[hybrid DFT (HSE06)] Cd2Zn2SF6 [Fd-3m]: theoretical Eg (direct) = 4.96 eV, theoretical Eg^SOC = 4.94 eV
[hybrid DFT (HSE06)] Nb3O7F [Pnma]: theoretical Eg (direct) = 3.90 eV, theoretical Eg^SOC = 3.81 eV [observed: Nb3O7F (Cmmm): band gap = 3.39 eV (powder, UV-Vis diffuse reflectance)]